First-principles data

| formula | space group | case | method | remark | theoretical bandgap energy [eV] | observed |
|---|---|---|---|---|---|---|
| BaAgSi2P3 | No. 11 | constrained to the BaCuSi2P3 lattice | HSE06 | - | 1.42 | - |
| AgIn3As2Se2 | No. 115 | - | HSE06 | - | 0.49 | - |
| LaIrZn | No. 187 | +2.4% axial strain along [1-100] at fixed cross-section | HSE06 | - | 0.00 | - |
| DyIrSi3 | No. 107 | uniaxially strained by -1% along [100] | PBEsol+U | - | 0.00 | - |
| BaSrAg2P2 | No. 164 | - | CAM-B3LYP | - | 3.16 | - |
| YTaGa | No. 129 | constrained to the ScTaGa lattice | r2SCAN | - | 0.00 | - |
| WRuIr2 | No. 38 | - | HSE06 | - | 0.00 | - |
| Ba2Hg3Ga | No. 25 | - | HISS | - | 0.00 | - |
| chalcopyrite AgFeSe2 | No. 122 | - | HISS | - | 2.13 | band gap 0.23 eV (chalcopyrite) |
| SrCuO6I | No. 149 | +1.5% axial strain along [1-100] at fixed cross-section | HSE06 | doubtful: two programs disagree under PBEsol | 2.65 | - |
| NbNi2Cu | I4/mmm | - | r2SCAN | - | 0.00 | - |
| Ta4W4TiRu | No. 2 | - | r2SCAN | - | 0.00 | - |
| Sc2Se3 (scandium(III) selenide) | No. 148 | - | TASK | - | 1.82 | Sc2Se3 (Fddd): band gap 2.13 eV |
| Na2LaAgI6 | P-3m1 | - | DSH | - | 5.65 | - |
| Lu2ScInN4 | No. 123 | - | LDA | - | 0.00 | - |
| LiZnP (lithium zinc phosphide) | No. 216 | (111) biaxial strain, ε = -1% | PBEsol | - | 1.09 | unstrained LiZnP (F-43m): band gap 2.12 eV (95 K) |
| MgIr2Ga | No. 123 | - | HSE06 | - | 0.00 | - |
| MgGeP2 | I-42d | - | HSE12 | - | 2.34 | MgGeP2 (sphalerite, F-43m): band gap 2.0 eV |
| TaAu | No. 51 | - | HLE17 | - | 0.00 | - |
| FeAuF6 | No. 148 | - | HSE06 | - | 2.57 | - |
| MnInAl2 | No. 139 | - | PBEsol | - | 0.00 | - |
| ordered Sc0.5Ga0.5N | No. 166 | - | M05-2X | - | 5.57 | - |
| RbNaMgO2 | No. 15 | at a pressure of 10 GPa | AM05 | - | 3.51 | - |
| HfS2 | R-3m | -1% uniaxial strain along [0001] | r2SCAN+D3(BJ) | - | 1.23 | unstrained HfS2 (1T, CdI2-type, P-3m1): band gap 1.99 eV (300 K, optical absorption) |
| Ni4SnSiO8 | No. 216 | at a pressure of 8 GPa | PBEsol+DMFT | - | 3.54 | - |
| BaNi2Cd | No. 166 | - | rMS-RPBEl | - | 0.00 | - |
| PtHgF6 | No. 148 | - | HSE06 | - | 3.85 | - |
| MgCd2Te3 | No. 6 | - | RS-DDH | - | 2.14 | - |
| ordered SrS0.5Se0.5 | No. 160 | - | PBEsol | - | 2.23 | - |
| Re3S5Se | No. 156 | - | HSE06+D3(BJ) | - | 0.00 | - |
| GaBrI2 | No. 12 | - | HISS+SOC | - | 3.83 | - |
| Cu5Au | No. 12 | constrained to the Cu5In lattice | HSE06 | - | 0.00 | - |